Simulation summary

TASK predicts that orthorhombic ordered Sn₀.₀₆₂₅Si₀.₄₃₇₅Ge₀.₅ [Amm2] has a computed widest band gap in the vicinity of the Fermi level of 1.022 eV and a computed ε(lowest unoccupied) − ε(highest occupied) of 1.022 eV. hybrid DFT (HSE06) gives a neutral zinc interstitial in tetragonal Zn₂SnSe₄ [P4̄2m] (28 atoms per supercell) a computed widest band gap in the vicinity of the Fermi level of 0.638 eV. SCAN+rVV10 predicts that indium incorporated on the tellurium sublattice in orthorhombic SnTeS₄ [Pmn2₁] (site fraction 1/4) (remark: doubtful: the moment doesn't fit the electron count, so bands are partly filled on this k-mesh) has a computed widest band gap in the vicinity of the Fermi level of 0.679 eV and a computed ε(lowest unoccupied) − ε(highest occupied) of 0.000 eV. hybrid DFT (HSE06) gives a neutral O interstitial in Pb4SnS4Se [C2/m] (30-atom cell) (remark: doubtful: the cells may differ in a second way, such as a distortion that only some of them made, so their differences needn't come from the stated change) a computed widest band gap in the vicinity of the Fermi level of 0.625 eV and a computed ε(lowest unoccupied) − ε(highest occupied) of 0.625 eV. HLE16 predicts that a neutral vacancy on the tellurium sublattice (site 1 of 6) in triclinic CdHg₅Te₆ [P1] (24 atoms per supercell) has a computed widest band gap in the vicinity of the Fermi level of 0.591 eV and a computed ε(lowest unoccupied) − ε(highest occupied) of 0.591 eV. HSE06@PBE gives rhombohedral zinc metasilicate (ZnSiO₃) [R32] a computed widest band gap in the vicinity of the Fermi level of 5.305 eV and a computed ε(lowest unoccupied) − ε(highest occupied) of 5.305 eV. hybrid DFT (HSE06) predicts that I substituting for Cl (3-fold site) in Na2Mn3Cl8 [R-3m] (1 in 16) has a computed widest band gap in the vicinity of the Fermi level of 4.333 eV, a computed ε(lowest unoccupied) − ε(highest occupied) of 4.333 eV, a net spin magnetic moment per cell of 30 μ_B and a maximum atom-resolved spin moment of 4.584 μ_B. r2SCANh predicts that a neutral Te-on-Se antisite in MgZn3SeTe3 [Cm] (32-atom cell) has a computed widest band gap in the vicinity of the Fermi level of 2.222 eV and a computed ε(lowest unoccupied) − ε(highest occupied) of 2.222 eV. DD-PBE0 predicts that Li2TlSbBr6 [R-3] has a computed widest band gap in the vicinity of the Fermi level of 3.759 eV and a computed ε(lowest unoccupied) − ε(highest occupied) of 3.759 eV. DFT (r2SCAN) predicts that antimony incorporated on the selenium sublattice (next to 2 Cd and 2 Zn) in orthorhombic ordered Cd₀.₂₅Zn₀.₇₅Se [Amm2] (site fraction 1/16) has a computed widest band gap in the vicinity of the Fermi level of 0.256 eV and a computed ε(lowest unoccupied) − ε(highest occupied) of 0.229 eV. Experimentally, Cd0.25Zn0.75Se (alloy, F-43m) has a band gap of 2.46 eV (film, 15 K, photoluminescence). HISS gives trigonal Ga₆As₅Sb [P3m1] a computed widest band gap in the vicinity of the Fermi level of 0.676 eV and a computed ε(lowest unoccupied) − ε(highest occupied) of 0.676 eV. hybrid DFT (HSE06) gives orthorhombic nickel sulphate (NiSO₄) [Cmcm] (remark: not the ground state) a computed widest band gap in the vicinity of the Fermi level of 4.755 eV, a computed ε(lowest unoccupied) − ε(highest occupied) of 4.755 eV and a maximum atom-resolved spin moment of 1.781 μ_B. In experiments on NiSO4 (Cmcm), the ordered moment is 2.1 μB (orthorhombic, for Ni, 4.2 K). rev-vdW-DF2 gives monoclinic ordered Mg₀.₇₅Zn₀.₂₅O [C2/m] a computed widest band gap in the vicinity of the Fermi level of 2.512 eV and a computed ε(lowest unoccupied) − ε(highest occupied) of 2.512 eV. r2SCAN+rVV10 predicts that chromium incorporated on the manganese sublattice in orthorhombic barium manganese tetrafluoride (BaMnF₄) [Cmc2₁] (site fraction 1/4) (remark: not the ground state) has a computed widest band gap in the vicinity of the Fermi level of 1.651 eV and a computed ε(lowest unoccupied) − ε(highest occupied) of 1.651 eV. SCAN gives GeSi5 [P63mc] a computed widest band gap in the vicinity of the Fermi level of 0.597 eV and a computed ε(lowest unoccupied) − ε(highest occupied) of 0.597 eV. hybrid DFT (HSE06) gives lead incorporated on the silicon sublattice in magnesium metasilicate post-perovskite (16.7% Pb-doped) a computed widest band gap in the vicinity of the Fermi level of 4.316 eV and a computed ε(lowest unoccupied) − ε(highest occupied) of 4.316 eV. As measured, undoped MgSiO3 (enstatite, Pbca) has a band gap of 8.8 eV (300 K, normal-incidence specular reflectance). hybrid DFT (HSE06) gives Er substituting for La in delafossite LaCuO2 [R-3m] (1 in 13) (remark: doubtful: the step to a band edge, which was taken from another method's bands, may not hold here) a computed widest band gap in the vicinity of the Fermi level of 4.256 eV and a computed ε(lowest unoccupied) − ε(highest occupied) of 4.256 eV. DFT (r2SCAN) predicts that iridium incorporated on the rhodium sublattice in orthorhombic Li₃RhH₄ [Cmcm] (site fraction 1/8) has a computed widest band gap in the vicinity of the Fermi level of 0.498 eV and a computed ε(lowest unoccupied) − ε(highest occupied) of 0.498 eV. CAM-B3LYP gives a neutral molybdenum antisite on the chlorine site (site 3 of 3) in monoclinic MoS₂Cl₃ [P2₁/c] (24 atoms per supercell) (remark: doubtful: the moment doesn't fit the electron count, so bands are partly filled on this k-mesh) a computed widest band gap in the vicinity of the Fermi level of 0.924 eV, a computed ε(lowest unoccupied) − ε(highest occupied) of 0.000 eV, a net spin magnetic moment per cell of 2 μ_B and a maximum atom-resolved spin moment of 1.364 μ_B. MN15-L gives rhombohedral potassium metathioborate (KBS₂) [R3̄c] a computed widest band gap in the vicinity of the Fermi level of 3.292 eV and a computed ε(lowest unoccupied) − ε(highest occupied) of 3.292 eV. PBEsol+D3(BJ) predicts that neutral oxygen at an interstitial site in tetragonal beryllium dihydride (BeH₂) [I4̄2d] (48 atoms per supercell) has a computed widest band gap in the vicinity of the Fermi level of 4.562 eV and a computed ε(lowest unoccupied) − ε(highest occupied) of 4.562 eV. hybrid DFT (HSE06) gives cadmium incorporated on the vanadium sublattice in t-lanthanum orthovanadate (site fraction 1/6) (remark: doubtful: the cells may be in different spin or electronic states, so their differences needn't come from the stated change) a computed widest band gap in the vicinity of the Fermi level of 3.735 eV. As measured, LaVO4 (P21/c) has an optical gap of 3.4 eV (roughly, from a Tauc plot that assumes an indirect gap, at room temperature, by diffuse reflectance, on a polycrystal). r2SCAN+D4 gives InAl2N3 [Cc] a computed widest band gap in the vicinity of the Fermi level of 2.527 eV and a computed ε(lowest unoccupied) − ε(highest occupied) of 2.527 eV. DFT (PBEsol) gives a neutral cadmium antisite on the lead site in trigonal Pb₂CdSe₂Te [P3̄m1] (24 atoms per supercell) a computed widest band gap in the vicinity of the Fermi level of 0.210 eV and a computed ε(lowest unoccupied) − ε(highest occupied) of 0.210 eV. hybrid DFT (HSE06) gives a neutral tellurium antisite on the cadmium site in rhombohedral ordered Cd₀.₂₅Zn₀.₇₅Se₀.₅Te₀.₅ [R3m] (32 atoms per supercell) a computed widest band gap in the vicinity of the Fermi level of 1.084 eV and a computed ε(lowest unoccupied) − ε(highest occupied) of 1.084 eV. DFT (PBEsol) gives a neutral vacancy on the selenium sublattice (4-fold site) in triclinic Cu₂HfSSe₂ [P1̄] (24 atoms per supercell) a computed widest band gap in the vicinity of the Fermi level of 0.478 eV and a computed ε(lowest unoccupied) − ε(highest occupied) of 0.478 eV. PBE0 predicts that tetragonal LaYCu₂O₂Te₂ [P4mm] has a computed widest band gap in the vicinity of the Fermi level of 2.719 eV and a computed ε(lowest unoccupied) − ε(highest occupied) of 2.719 eV. DD-RSH-CAM gives a neutral vacancy on the boron sublattice (3-fold site) in orthorhombic cesium octahydridotriborate (CsB₃H₈) [Cmcm] (72 atoms per supercell) a computed widest band gap in the vicinity of the Fermi level of 5.185 eV, a computed ε(lowest unoccupied) − ε(highest occupied) of 3.072 eV, a net spin magnetic moment per cell of 1 μ_B and a maximum atom-resolved spin moment of 0.076 μ_B. DFT (PBEsol) gives a free-standing 2D crystal of hafnium pentatelluride (HfTe₅) a computed widest band gap in the vicinity of the Fermi level of 0.286 eV and a computed ε(lowest unoccupied) − ε(highest occupied) of 0.286 eV. DFT (r2SCAN) predicts that Al substituting for Si (site 7 of 9) in Si [P21/m] (1 in 36) has a computed widest band gap in the vicinity of the Fermi level of 0.672 eV and a computed ε(lowest unoccupied) − ε(highest occupied) of 0.000 eV. In experiments on undoped Si (diamond structure, Fd-3m), the band gap is 1.12 eV. DFT (r2SCAN) gives Re substituting for Zn in ZnAl2O4 spinel [Fd-3m] (1 in 8) (remark: doubtful: a missing or small moment may come from starting with too little spin, or none) a computed widest band gap in the vicinity of the Fermi level of 3.766 eV and a computed ε(lowest unoccupied) − ε(highest occupied) of 0.000 eV. hybrid DFT (HSE06) gives a neutral vacancy on the fluorine sublattice (site 2 of 2) in monoclinic CsH₄MnO₂F₄ [C2/c] (24 atoms per supercell) (remark: doubtful) a computed widest band gap in the vicinity of the Fermi level of 1.996 eV.